{"formula": "WC-type MoN", "sg": "P-6m2", "case": "(11-20) surface, 7.1 Å film", "lab value": "bulk MoN (hexagonal, ordered, P63mc): band gap = 0 eV (a metal, no gap)", "xc": "DFT (r2SCAN)", "calculated VBM–CBM gap [eV]": 0.0}
{"formula": "simple cubic germanium(001) surface", "sg": "Pm-3m", "case": "10.8 Å thick layer", "xc": "DFT-PBE", "calculated VBM–CBM gap [eV]": 0.0}
{"formula": "Ga3AsP2", "sg": "Cmc21", "xc": "HSE06@PBE", "calculated VBM–CBM gap [eV]": 1.9}
{"formula": "zinc silicon nitride", "sg": "R3m", "xc": "PBE+D3(BJ)", "calculated VBM–CBM gap [eV]": 0.6}
{"formula": "AlBN2", "case": "(11-20)-oriented film, film thickness ~9 Å, {110}-oriented with respect to the parent cubic axes, P in place of the outermost N", "xc": "DFT-PBE", "calculated VBM–CBM gap [eV]": 1.7}
{"formula": "3R-niobium disulphide", "case": "2D form, 1 monolayer", "lab value": "bulk NbS2 (phase not stated): band gap = 0 eV (a metal, no gap)", "xc": "rVV10", "calculated VBM–CBM gap [eV]": 0.0}
{"formula": "In3AlGa2N6", "sg": "P31m", "xc": "PBE+D3(BJ)", "calculated VBM–CBM gap [eV]": 0.6}
{"formula": "InGaAl2O6", "sg": "R3", "xc": "GW (G₀W₀@PBE)", "calculated VBM–CBM gap [eV]": 5.2}
{"formula": "PdTa2S4Se2", "sg": "C2/m", "xc": "DFT (LDA)", "calculated VBM–CBM gap [eV]": 0.0}
{"formula": "red zinc diphosphide(001) surface", "case": "9.2 Å thick layer", "lab value": "bulk ZnP2 (P41212): band gap = 2.18 eV (single crystal, 293 K)", "xc": "HSE06@PBE", "calculated VBM–CBM gap [eV]": 2.1}
{"formula": "FeCl2", "sg": "R-3m", "case": "sheet, 4 layers", "xc": "DFT (LDA)", "calculated VBM–CBM gap [eV]": 0.0}
{"formula": "LiAsSe2", "sg": "Cc", "lab value": "band gap = 1.11 eV (powder)", "xc": "DFT-PBE", "calculated VBM–CBM gap [eV]": 0.5}
{"formula": "alpha-quartz silicon dioxide(0001) surface", "sg": "P3121", "case": "5.5 Å thick layer", "lab value": "bulk SiO2 (quartz, P3121): band gap = 9.0 eV (approximate)", "xc": "DFT-PBEsol", "calculated VBM–CBM gap [eV]": 3.5}
{"formula": "Al2GaP2As(11-20) surface", "sg": "P3m1", "case": "3.9 Å thick layer", "xc": "HSE06@PBE", "calculated VBM–CBM gap [eV]": 2.7}
{"formula": "Al2O3", "sg": "R-3", "lab value": "Al2O3 (sapphire, R-3c): band gap = 9.0 eV (300 K)", "xc": "PBE0@PBE", "calculated VBM–CBM gap [eV]": 8.5}
{"formula": "WIrO4(100) surface", "sg": "Cmmm", "case": "9.8 Å thick layer", "xc": "DFT-PBEsol", "calculated VBM–CBM gap [eV]": 0.0}
{"formula": "α-sodium trioxovanadate(V)", "sg": "C2/c", "case": "(001) facet, 5.6 Å thick layer", "lab value": "bulk NaVO3 (C2/c): band gap = 3.1 eV (powder, 295 K, diffuse reflectance)", "xc": "DFT-PBE", "calculated VBM–CBM gap [eV]": 3.1}
{"formula": "HfZr2TiN2(010) surface", "sg": "Amm2", "case": "3.8 Å thick layer", "xc": "DFT-PBE", "calculated VBM–CBM gap [eV]": 0.0}
{"formula": "Sn2ReWS8", "case": "2D form", "xc": "rev-vdW-DF2", "calculated VBM–CBM gap [eV]": 0.0}
{"formula": "K6Au2Si3Ge5", "sg": "Pm", "xc": "HSE06@PBE", "calculated VBM–CBM gap [eV]": 1.1}
{"formula": "3R-molybdenum(IV) sulfide", "sg": "R3m", "case": "2D form, 3 monolayers", "xc": "DFT-PBEsol", "calculated VBM–CBM gap [eV]": 0.9}
{"formula": "LaIr3B2", "sg": "P6/mmm", "lab value": "band gap = 0 eV (CaCu5 type (hP6), a metal, no gap)", "xc": "rSCAN", "calculated VBM–CBM gap [eV]": 0.0}
{"formula": "GeSiO4(001) surface", "sg": "P21", "case": "21.1 Å thick layer", "xc": "HSE06@PBE", "calculated VBM–CBM gap [eV]": 4.6}
{"formula": "chalcopyrite silver gallium diselenide", "lab value": "band gap = 1.8 eV", "xc": "DFT (r2SCAN)", "calculated VBM–CBM gap [eV]": 0.8}
{"formula": "In5GaSe6", "sg": "Cm", "case": "2D form, 1 monolayer", "xc": "PBE+D3(BJ)", "calculated VBM–CBM gap [eV]": 1.6}
{"formula": "SnGe2SeTe2(010) surface", "sg": "P3m1", "case": "8.5 Å thick layer", "xc": "DFT-PBE", "calculated VBM–CBM gap [eV]": 0.7}
{"formula": "1T-tin(IV) selenide", "sg": "P-3m1", "lab value": "band gap = 1.0 eV", "xc": "PBE0@PBE", "calculated VBM–CBM gap [eV]": 1.6}
{"formula": "GaPO4", "sg": "I-4", "case": "(100) surface, 4.9 Å film", "lab value": "bulk GaPO4 (P3121): band gap = 7.1 eV", "xc": "SCAN", "calculated VBM–CBM gap [eV]": 3.5}
{"formula": "Mo3SeS2Te3", "case": "2D form", "xc": "hybrid DFT (HSE06)", "calculated VBM–CBM gap [eV]": 2.0}
{"formula": "SnSi4GeN8", "sg": "Pm", "xc": "DFT-PBEsol", "calculated VBM–CBM gap [eV]": 2.7}
{"formula": "Mg2WMoO8", "sg": "C2", "xc": "RPBE", "calculated VBM–CBM gap [eV]": 3.3}
{"formula": "TaVC2(110) surface", "sg": "P4/mmm", "case": "4.3 Å thick layer", "xc": "PW91", "calculated VBM–CBM gap [eV]": 0.0}